According to DFT (r2SCAN), rhombohedral In2Ga2TiN5 (R3m, rhombohedral) has a net moment of 0.08 μB per atom.
At the DFT (LDA) level, Mg2Ir3Zn3 (Amm2) shows a density of states within about 0.2 eV of the Fermi level of 0.515 states/eV per atom.
According to r2SCAN+D4, cubic Ba2CaSeO6 (Fm-3m, cubic) has a volume of 13.7 Å³ per atom.
At the DFT (PBEsol) level, orthorhombic Al6NP5 (Pmm2, orthorhombic) shows a lowest optical phonon at the zone centre (negative if imaginary) of 93.05 cm⁻¹, a mean lattice thermal conductivity at 300 K of 24.45 W/(m K) and a mean lattice thermal conductivity at 300 K with a single isotope of each element of 24.45 W/(m K).
According to TPSS, tetragonal MoPt2Au (P4/mmm, tetragonal) has a calculated band gap of 0.00 eV.
At the DFT (PBEsol) level, trigonal BaIrSiO6 (P312, trigonal) (uniaxial strain ε = +1% along [11-20]) shows a density of states within about 0.2 eV of the Fermi level of 0.610 states/eV per atom, a spin polarisation near the Fermi level of 28.16 % and a largest spin moment on one atom of 0.553 μB.
At the hybrid DFT (HSE06) level, orthorhombic cadmium sulfate (Cmcm, orthorhombic) (at the lattice parameters of MgSO4) shows a calculated band gap of 6.01 eV.
According to PET-OMat-S (machine-learned potential), Mg2HgZnSeTe3 (Cm) has a bulk modulus of 37 GPa.
According to DFT (r2SCAN), orthorhombic strontium stannate (Cmcm, orthorhombic) has a mean electronic relative permittivity of 3.938 and a long-wavelength refractive index (mean over directions) of 1.984.
At the DFT (r2SCAN) level, cubic Zr3SnH (Pm-3m, cubic) shows a density of states within about 0.2 eV of the Fermi level of 1.008 states/eV per atom, a Drude plasma energy (mean over directions) of 3.682 eV and a resistivity times mean free path, ρλ (mean over directions) of 11.36 10⁻¹⁶ Ω m².
At the DFT (r2SCAN) level, anatase hafnium oxide (uniaxial strain ε = -1% along [001]) shows a mean transverse strain of 0.294 %.
According to DFT (LDA), In5Al3P4Sb4 (R3m) (remark: doubtful: it includes the strain energy of another functional's geometry) has an energy of formation of -0.18 eV per atom.
According to DFT (PBEsol), Ag2GaAlSe4 (I-42m) has an elastic constant C33 of 86.31 GPa, an elastic constant C44 of 23.29 GPa, a Poisson's ratio (Hill average) of 0.365, a longitudinal speed of sound in a polycrystal of 3.974 km/s, a transverse speed of sound in a polycrystal of 1.829 km/s and an elastic Debye temperature of 212.2 K.
According to optB88-vdW, tetragonal Ba2As (I4/mmm, tetragonal) has a density of states within about 0.2 eV of the Fermi level of 0.608 states/eV per atom.
According to PET-OMat-S (machine-learned potential), rhombohedral LaYCoNiSe6 (R3, rhombohedral) has a transverse speed of sound in a polycrystal of 1.875 km/s and an elastic Debye temperature of 228.6 K.
According to rVV10, orthorhombic TaWV2S8 (Pmm2, orthorhombic) (+2.4% (010) biaxial strain, out-of-plane dimension fixed) has a lowest optical phonon at the zone centre (negative if imaginary) of 20.79 cm⁻¹.
According to DFT (r2SCAN), trigonal Sr3Ag2Mg2P4 (P-3m1, trigonal) (remark: without LO-TO splitting) has a top optical phonon of 345 cm⁻¹.
According to DFT (PBEsol), YLuHgO2 (I4mm) has a lowest optical phonon at the zone centre (negative if imaginary) of 64.42 cm⁻¹.
According to hybrid DFT (HSE06), monoclinic Mg2Zr3O8 (C2/m, monoclinic) has a calculated band gap of 5.52 eV.
At the rev-vdW-DF2 level, monoclinic gallium(III) sulfide (uniaxial strain ε = -1.5% along [010]) shows a calculated band gap of 1.69 eV. In the lab, unstrained Ga2S3 (monoclinic, Cc) shows a band gap of 3.05 eV (single crystal, 300 K, thermoreflectance).
According to MS1, monoclinic ordered Cs0.5Rb0.5BiS2 (C2, monoclinic) (remark: doubtful) has a hole mass (harmonic mean over directions) of 3.863 m_e.
At the hybrid DFT (HSE06) level, monoclinic SnHgZn3S3Te2 (Cm, monoclinic) shows a density of 5.491 g/cm³, a mean distance to the nearest neighbour of 2.489 Å, a lattice constant a of 13.17 Å, a lattice constant b of 4.190 Å, a lattice constant c of 10.81 Å and a β of the conventional cell of 118.5 °.
According to DFT (r2SCAN), tetragonal Ga2PN (P4/mmm, tetragonal) ((001)-plane biaxial strain: -1.2%) has a volume of 13.1 Å³ per atom.
According to DFT (PBEsol), SrNiZn2 (R3m) (remark: without LO-TO splitting) has a top optical phonon of 235 cm⁻¹.